Simulation summary

According to r2SCAN+rVV10, CaGe2P2 (space group R-3m) has a V/N of 20.4 A^3/atom. At the DFT-r2SCAN level, Na3Sm2(BO3)3 (space group Amm2) shows a V/N of 11.6 A^3/atom. According to DFT-r2SCAN, Mn2FeCoNi (space group Cmcm) has a V/N of 12.4 A^3/atom. At the DFT-r2SCAN level, Li4Al3Ge3O12Cl (space group P-43n) shows a V/N of 13.8 A^3/atom. According to DFT-r2SCAN, LaRh3C (space group Pm-3m) has a V/N of 15.2 A^3/atom. At the DFT-PBE level, BeRhCaSi2 (space group P4/nmm) shows a V/N of 16.2 A^3/atom. At the DFT-r2SCAN level, LaNi2As2 (space group I4/mmm) shows a V/N of 17.4 A^3/atom. According to DFT-r2SCAN, AlLi2F5 (space group C2/m) has a V/N of 10.5 A^3/atom. According to DFT-PBE, Cd5Au2Ti2 (space group I4/mmm) has a V/N of 20.1 A^3/atom. At the r2SCAN+rVV10 level, Mg2YbSb2 (space group P-3m1) shows a V/N of 27.5 A^3/atom. In experiments on it, the volume is 28.24 Å³/atom (diffraction). At the DFT-r2SCAN level, Bi2BaSb (space group P4/mmm) shows a V/N of 33.1 A^3/atom. According to r2SCAN+rVV10, Sr2AtBrF2 (space group P4mm) has a V/N of 24.8 A^3/atom.